Compound & Space group & Case & Theory & Volume [Å^3/atom] & measured \\
\hline
ordered Mg0.25Cd0.75TiBi & Amm2 & - & PET-OMat-S (machine-learned potential) & 23.5 & - \\
V3Al & Cmcm & - & HSE06 hybrid DFT & 13.5 & - \\
ScSb3Se4Te2 & Cm & -3% uniaxial strain along [010] & r2SCAN+D3(BJ) & 28.6 & - \\
TaNb2Mn3 & I4/mmm & I4/mmm order with 67% unlike pairs & MACE-MPA-0 (machine-learned potential) & 14.4 & - \\
Co5AlCu & I4mm & +1.6% biaxial strain in the (001) plane & MACE-MPA-0 (machine-learned potential) & 11.4 & - \\
NbCo3Si4 & R3 & - & HSE06 hybrid DFT & 12.1 & - \\
SrAg2Al3 & P6/mmm & - & MS0 & 20.1 & - \\
MgCdTe2 & Amm2 & - & LAK & 36.4 & - \\
Ga2AlN2P & P3m1 & - & rMS-RPBEl & 14.0 & - \\
ordered Sn0.5Ge0.5Bi2Te4 & C2/m & - & rev-vdW-DF2 & 33.3 & - \\
Ta5CrMn6 & Immm & - & r2SCAN meta-GGA & 13.6 & - \\
C4H12CuN2O4 & P2_1/c & at 2 GPa & rVV10 & 7.7 & C4H12CuN2O4 (P21/c) at ambient pressure: volume 8.71 Å³/atom (295 K, diffraction) \\